DFT results

compound, symmetry, system, functional, calculated electronic band gap [eV], experiment
MoSeTe, P-6m2, -, rev-vdW-DF2, 0.6, -
MgBaNa2PNO8, P3, +2.4% [11-20] uniaxial strain, DFT-PBE, 4.3, -
ZnMgO2, R3m, -, HSE06@PBE, 3.5, Mg0.5Zn0.5O (alloy): band gap = 4.5 eV (film)
Ge3Sn3N8, R3, -, PBE0@PBE, 2.1, -
In2GaAs3, I-4m2, -2.4% biaxial strain in the (001) plane, DFT-HSE06, 0.4, -
SnGe4Se3Te2, R3m, -, DFT (LDA), 0.3, -
NbTaO5, P2/m, +1.5% isotropic strain within the (001) plane, DFT-PBEsol, 1.8, -
AlGa2P3, P3m1, -, GW (G₀W₀@LDA), 2.2, -
Nb2CN, Pmm2, "(100) biaxial strain, ε∥ = +2%, ε⊥ = 0", DFT-r2SCAN, 0.0, -
TiSrO3, Pm-3m, cell parameters taken from SrHfO3, PBE+SOC, 1.5, "unstrained TiSrO3 (cubic perovskite, Pm-3m): band gap = 3.2 eV"
TaBa2ScO6, Pmm2, -, DFT-HSE06, 2.4, "TaBa2ScO6 (Fm-3m): band gap = 4.66 eV (powder, diffuse reflectance)"
WMoS4, -, "freestanding sheet, +4.5% in-plane uniaxial strain perpendicular to the shortest lattice vector, other dimensions fixed", HSEsol, 1.8, -
Fe2BiTiO6, R3, -3% isotropic strain within the (11-20) plane, SCAN, 0.0, -
Zr2Hf2C3N, R3m, -0.75% [0001] uniaxial strain, DFT (LDA), 0.0, -
cubic BaSnO3, Pm-3m, -, HSE06@PBE, 2.5, band gap = 3.1 eV (perovskite)
rutile TiO2, P42/mnm, +5.4% shear strain between [110] and [001], DFT-HSE06, 3.3, "unstrained TiO2 (rutile, P42/mnm): band gap = 3.02 eV"
AgGeN, P6_3mc, -, DFT-PBEsol, 0.0, -
fluorite ZrO2, -, -, GW (G₀W₀@PBE), 4.8, band gap = 5.7 eV (cubic)
AlGaIn2O6, P-6m2, -, GW (G₀W₀@PBE), 3.1, -
Bi2Cd2Te5, P-3m1, cell parameters taken from Pb2Bi2Te5, DFT-HSE06, 0.2, -
SnSi3C4, Amm2, -1.6% [100] uniaxial strain, HSE06@PBE, 1.5, -
PtNi2Ru5, Pm, pressure: 6 GPa, DFT-r2SCAN, 0.0, -
ZnHg2Te3, C2, +1% [100] uniaxial strain, DFT-PBE, 0.6, -
NbScSi, Fmmm, -, DFT-r2SCAN, 0.0, -